## Pb3BaF8 [Pm-3m]
PET-OMAD-S (machine-learned potential) results
transverse sound velocity vt of the polycrystalline aggregate: 1.659 km/s
θD from elastic constants: 214.0 K

## SnSi3 [R3m]
HSE06@PBE results
computed smallest direct gap: 0.905 eV

## rock-salt ZrC
DFT (PBEsol) results
mean atomic volume: 12.7 Å^3/atom
expt.: volume 12.98 Å³/atom (298 K, diffraction)

## Sn6YLa [Fm-3m]
DFT (PBEsol) results
mean atomic volume: 25.8 Å^3/atom

## MgGeN2 [P3m1], -1.5% equibiaxial strain in (0001)
DFT (PBEsol) results
transverse sound velocity vt of the polycrystalline aggregate: 4.050 km/s
θD from elastic constants: 592.8 K

## W2MoC3 [P-6m2]
DFT (PBEsol) results
resistivity–mean free path product in the basal plane: 19.39 10⁻¹⁶ Ω m²
c-axis resistivity–mean free path product: 25.20 10⁻¹⁶ Ω m²
Poisson's ratio (Voigt–Reuss–Hill average): 0.215
speed of sound (longitudinal, polycrystalline): 7.546 km/s
transverse sound velocity vt of the polycrystalline aggregate: 4.547 km/s
θD from elastic constants: 689.2 K

## GaAlN2 [R3m], -0.8% biaxial strain in the (0001) plane
DFT (PBEsol) results
cell parameter a: 3.115 Å
unit cell dimension c: 15.43 Å
crystal density: 4.791 g/cc
average nearest-neighbor distance ⟨dNN⟩: 1.900 Å
min. Al–1NN distance: 1.887 Å
distance from aluminum to the furthest atom in its first coordination sphere: 1.898 Å

## Sn2GeSi [P-4m2], uniaxial strain ε = +3% along [001]
MS2 results
computed E_gap: 0.22 eV

## InBN2 [P-4m2]
PET-MAD-S 1.6 (machine-learned potential) results
elastic stiffness constant C44: 89.25 GPa
Poisson's ratio (Voigt–Reuss–Hill average): 0.302
speed of sound (longitudinal, polycrystalline): 7.441 km/s
transverse sound velocity vt of the polycrystalline aggregate: 3.960 km/s
θD from elastic constants: 612.5 K

## HfRuPdSi2 [I-4m2]
DFT (r2SCAN) results
remark: without LO-TO splitting
highest optical phonon frequency at Γ: 555 cm⁻¹

## Pt [Fm-3m]
GFN1-xTB (tight binding) results
mean atomic volume: 17.3 Å^3/atom
expt.: volume 15.09 Å³/atom (diffraction)

## ScHf3N4 [Pm-3m]
DFT (PBEsol) results
transverse sound velocity vt of the polycrystalline aggregate: 3.938 km/s
θD from elastic constants: 579.7 K

## rock-salt LaTe [Fm-3m]
DFT-LDA results
N(E) within ~0.2 eV of EF: 0.675 states/eV per atom
mean Fermi velocity ⟨vF⟩: 6.521 10⁵ m/s

## HfZr2C3 [I4/mmm]
DFT-LDA results
E_form: -0.96 eV per atom

## AgCu2Sb [P-6m2]
PET-OMat-S (machine-learned potential) results
E_form: 0.17 eV per atom

## AgNi2Si [Fm-3m]
PET-OMat-S (machine-learned potential) results
mean atomic volume: 12.6 Å^3/atom